DFT results

Q: What does PET-OMat-S (machine-learned potential) give for LaCoPt (Imma)?
A: The formation energy is -0.57 eV per atom.

Q: What does r²SCAN give for Co4CuRhTi2 (P4/mmm, tetragonal) (1/1 superlattice) (remark: doubtful)?
A: The volume is 12.2 Å³ per atom.

Q: What does rev-vdW-DF2 give for ordered TiWS2.5Se1.5 (Cm, monoclinic)?
A: The volume is 19.3 Å³ per atom.

Task: estimate the r²SCAN result for Au2Ir3 (R-3m, rhombohedral).
Answer: volume 15.5 Å³ per atom

Q: What does r2SCAN+D4 give for Cs2AuCuTeSe (C2/m) (2 + 2 superlattice)?
A: The volume is 40.1 Å³ per atom.

Q: What does PET-OMat-S (machine-learned potential) give for BaCoP2Rh (I-4m2, tetragonal)?
A: The formation energy is -0.89 eV per atom.

Q: What does r2SCAN+D3(BJ) give for GeSSe (C2/m, monoclinic)?
A: The formation energy is -0.35 eV per atom.

Task: estimate the r²SCAN result for rocksalt calcium oxide.
Answer: hole mass (harmonic mean over directions) 0.879 m_e, shear modulus (Hill average) 82.11 GPa, Young's modulus (Hill average) 199.7 GPa, elastic constant C11 234.6 GPa, elastic constant C12 58.38 GPa and elastic constant C44 78.34 GPa
Measurements on CaO (Fm-3m) find a shear modulus of 81.4 GPa (rock salt, 298 K, Hill average of single-crystal constants, ultrasonic pulse), a Young's modulus of 181 GPa (polycrystal, 273 K), a C11 of 219.4 GPa (Brillouin scattering), a C12 of 59 GPa (NaCl type, single crystal, 298 K) and a C44 of 83 GPa.